Calculated properties

[DFT (r2SCAN)] β-cristobalite SiO₂ in I4̄2d, tetragonal, (1 1 0) slab, 7.1 Å film: computed band gap = 4.13 eV [observed: bulk SiO2 (phase not stated): band gap 9.0 eV (indirect)]
[hybrid DFT (HSE06)] MgCdZn₂O₄ in Amm2, orthorhombic: computed band gap = 2.23 eV
[PBE+D3(BJ)] In₂TeSe in R3m, rhombohedral, 2D sheet, 2 layers: computed band gap = 0.82 eV
[DFT (r2SCAN)] B20 PtAl in P213, (001) surface, 7.4 Å film: computed band gap = 0.00 eV [observed: bulk PtAl (cubic chiral B20 (FeSi type), P213): band gap 0 eV (metallic, no gap)]
[HSE06@PBE] YTaCl₈ in P2, monoclinic: computed band gap = 3.54 eV
[DFT (PBEsol)] α-PbO2-type SnO2 in Pbcn, (100) surface, 4.7 Å film: computed band gap = 1.39 eV [observed: SnO2 (Pbcn): band gap 3.79 eV (film, (100) face, optical transmittance)]
[hybrid DFT (HSE06)] t-ZrO₂, (1 0 1) slab, 5.9 Å film: computed band gap = 5.22 eV [observed: bulk ZrO2 (tetragonal, P42/nmc): band gap 5.8 eV]
[PBE0@PBE] CaCd2C3N6 in C2/m: computed band gap = 4.59 eV
[r2SCAN+rVV10] CoNi in R3̄m, rhombohedral, (112̄0) slab, 3.7 Å film: computed band gap = 0.00 eV
[PBE0@PBE] BaHfS₃ in P3m1, trigonal, (112̄0) slab, 6.7 Å film: computed band gap = 3.71 eV
[HSE06@PBE] LaYTa₂O₈ in C2, monoclinic: computed band gap = 5.99 eV
[HSE06@PBE] ZrHfO₄ in I4̄m2, tetragonal: computed band gap = 5.99 eV